Computed values

When unstrained Mg2SiO4 (Fd-3m) is measured, the volume is 9.36 Å³/atom (diffraction). According to rigid-ion Morse (force field), ringwoodite (magnesium orthosilicate) (biaxially strained by -1.6% in the (001) plane) has a volume of 9.5 Å³/atom.

According to GGA-PBE, B2NP (P3m1) (+0.75% biaxial strain in the (0001) plane) has a volume of 9.0 Å³/atom.

Measurements on unstrained C (Fd-3m) find a volume of 5.67 Å³/atom (293 K, diffraction). At the GGA-PBE level, diamond (carbon) (biaxially strained by -2% in the (001) plane) shows a volume of 5.5 Å³/atom.

As measured, unstrained TiC (Fm-3m) has a volume of 10.13 Å³/atom (diffraction). At the PET-MAD-S 1.6 (machine-learned potential) level, rock-salt TiC (Fm-3m) (-0.5% uniaxial strain along [111]) shows a volume of 10.2 Å³/atom.

In the lab, InN (P63mc) shows a volume of 15.39 Å³/atom (diffraction). At the DFT-LDA level, cubic indium nitride shows a volume of 15.0 Å³/atom.

Experimentally, YIn3 (Pm-3m) at ambient pressure has a volume of 24.33 Å³/atom (diffraction). At the GGA-PBE level, AuCu3-type YIn3 (under 2 GPa pressure) shows a volume of 24.3 Å³/atom.

At the GGA-PBEsol level, tetragonal TiSiC2 (P-4m2) (biaxially strained by -2% in the (110) plane) shows a volume of 11.5 Å³/atom.

According to SevenNet-0 (machine-learned potential), trigonal AgCuIn2 (P3m1) has a volume of 20.6 Å³/atom.

As measured, SiO2 (P42/mnm) has a volume of 7.76 Å³/atom (diffraction). According to PET-MAD-S 1.6 (machine-learned potential), stishovite (SiO2) (P42/mnm) has a volume of 7.8 Å³/atom.

In the lab, ZnTe (P63mc) shows a volume of 27.59 Å³/atom (diffraction). According to PET-OMAD-S+D3(BJ) (machine-learned potential), wurtzite zinc telluride has a volume of 27.0 Å³/atom.

In experiments on ZrRu (Pm-3m), the volume is 17.21 Å³/atom (diffraction). At the GGA-PBEsol level, B2 ZrRu (Pm-3m) shows a volume of 16.9 Å³/atom.

In experiments on Mg3Sb2 (P-3m1), the volume is 26.18 Å³/atom (diffraction). At the SevenNet-l3i5+D3(BJ) (machine-learned potential) level, trigonal magnesium antimonide (Mg3Sb2) (P-3m1) shows a volume of 25.5 Å³/atom.

Measurements on LaTe (Fm-3m) find a volume of 33.11 Å³/atom (diffraction). At the GGA-PBEsol level, rock-salt lanthanum monotelluride shows a volume of 32.6 Å³/atom.

At the GGA-PBEsol level, tetragonal Ge2SiC (P-4m2) (under uniaxial strain of -2% in the [001] direction) shows a volume of 16.1 Å³/atom.

In the lab, NaSn (I41/acd) shows a volume of 29.85 Å³/atom (295 K, diffraction). According to DFT-LDA, tetragonal NaSn (P4/mmm) has a volume of 24.0 Å³/atom.

As measured, CdSe (P63mc) at ambient pressure has a volume of 28.05 Å³/atom (diffraction). At the PBE+D3 level, zinc-blende cadmium selenide (F-43m) (under 4.5 GPa pressure) shows a volume of 26.8 Å³/atom.